With DFT-LDA, we obtain for a neutral Cl_i center in monoclinic AgCd2CCl (#6) (30-atom supercell, elemental reference states) (remark: doubtful: it includes the strain energy of another functional's geometry) a formation energy of 0.24 eV. Calculations on the (001) face of orthorhombic SrPtIn2 (#63) (thickness t = 15.7 Å) with WC (remark: doubtful: it includes the strain energy of another functional's geometry) yield a surface energy of 1.09 J/m2. With revTPSS, we obtain for a neutral Ge vacancy (site 3 of 3) in Ge3Si5 (Pmm2) (32-atom cell, Ge-rich) (remark: doubtful: it includes the strain energy of another functional's geometry) a formation energy of 3.23 eV. With GGA-PBEsol, we obtain for the (100) surface of LaSbTe (P4/nmm) (6.6 Å film) a calculated band gap of 0.00 eV. With GGA-PBE, we obtain for NbWMo2 (Cmm2) a lattice constant a of 3.192 Å, a lattice constant b of 4.529 Å, a lattice constant c of 9.063 Å, a density of 11.88 g/cm³, a mean distance to the nearest neighbour of 2.734 Å and a shortest distance between two atoms of 2.718 Å. Calculations on trigonal ordered Si0.75Ge0.25O2 (#156) with GGA-PBEsol yield a density of 2.191 g/cm³, a mean distance to the nearest neighbour of 1.617 Å, a lattice constant a of 5.340 Å, a lattice constant c of 8.743 Å, a mean distance from Si to its 4 nearest neighbours of 1.614 Å and a mean distance from Ge to its 4 nearest neighbours of 1.705 Å. With HSE06@PBE, we obtain for the (100) face of orthorhombic In2GaP2As (#44) (thickness t = 8.3 Å) a calculated smallest direct gap of 1.853 eV. Calculations on the (010) face of orthorhombic MnFeP2 (#31) (thickness t = 5.2 Å) with GGA-PBEsol yield a density of states within about 0.2 eV of the Fermi level of 0.910 states/eV per atom, a spin polarisation near the Fermi level of -34.64 % and a largest spin moment on one atom of 2.158 μB. With GGA-PBE, we obtain for the (111) face of cubic Al3Co (#221) (thickness t = 6.5 Å) a density of states within about 0.2 eV of the Fermi level of 0.635 states/eV per atom. With r²SCAN, we obtain for orthorhombic W2MoSi6 (#21) (remark: doubtful: it includes the strain energy of another functional's geometry) a formation energy of -0.31 eV/atom. Calculations on rhombohedral Ge2BiSbTe5 (#160) with DFT-LDA yield a calculated widest gap near the Fermi level of 0.213 eV and a calculated gap between filled and empty levels of 0.213 eV. Calculations on the (11-20) face of hexagonal close-packed Y (thickness t = 9.0 Å) with GGA-PBEsol yield a density of states within about 0.2 eV of the Fermi level of 1.973 states/eV per atom. Calculations on the (110) face of tetragonal CsTlClI (#99) (thickness t = 13.7 Å) with GGA-PBEsol yield an electron affinity of 2.01 eV. Calculations on a (001) thin film of Al2Si2O7 (thickness: approx. 9 Å, indexing: ordered cell, substitution: Ga for outermost Al) with GGA-PBEsol yield an electron affinity of 2.77 eV. With GGA-PBEsol, we obtain for the (001) surface of K2NiF4-type Ba2RuO4 (I4/mmm) (6.7 Å film) a density of states within about 0.2 eV of the Fermi level of 0.600 states/eV per atom. With GGA-PBEsol, we obtain for an Al_Ga center in hexagonal LaPt3Ga2 (#191) (25% Al doping) (remark: doubtful) a density of states within about 0.4 eV of the Fermi level of 0.449 states/eV per atom. With WC, we obtain for GeSb2Se2Te2 (R3m) (remark: doubtful: it includes the strain energy of another functional's geometry) a formation energy of -0.19 eV/atom. Calculations on trigonal SrBiSbO6 (#149) with WC yield a shear modulus (Hill average) of 39.22 GPa, a Young's modulus (Hill average) of 102.5 GPa, a highest zone-centre vibration of the computed cell of 598.0 cm⁻¹, a Poisson's ratio (Hill average) of 0.307, a longitudinal speed of sound in a polycrystal of 4.808 km/s and a transverse speed of sound in a polycrystal of 2.537 km/s. With PET-MAD-S 1.6 (machine-learned potential), we obtain for the (101) face of khatyrkite (Al2Cu) (thickness t = 7.5 Å) a surface energy of 1.25 J/m2. With GGA-PBE, we obtain for monoclinic GaAl2B3As6 (#8) an electron effective mass of 0.27 m_e. Calculations on the (10-10) face of wurtzite BP (thickness t = 11.1 Å) with RPBE yield a calculated smallest direct gap of 1.621 eV. In the lab, BP (F-43m) shows a smallest direct gap of 4.25 eV (film, photo- and electroreflectance). Calculations on monoclinic Pb8TeSSe6 (#10) with r²SCAN (remark: doubtful) yield a hole mass (harmonic mean over directions) of 0.133 m_e. With GGA-PBEsol, we obtain for monoclinic TiSiN2O (#9) a density of 2.823 g/cm³, a mean distance to the nearest neighbour of 1.711 Å, a lattice constant a of 9.552 Å, a lattice constant b of 5.807 Å, a lattice constant c of 5.089 Å and a β of the conventional cell of 90.11 °. With GGA-PBEsol, we obtain for the (100) face of orthorhombic InGaAlAs3 (#44) (thickness t = 8.2 Å) a mean distance to the nearest neighbour of 2.477 Å, a distance between the film's outermost nuclei of 6.782 Å and a shortest distance between two atoms of 2.424 Å.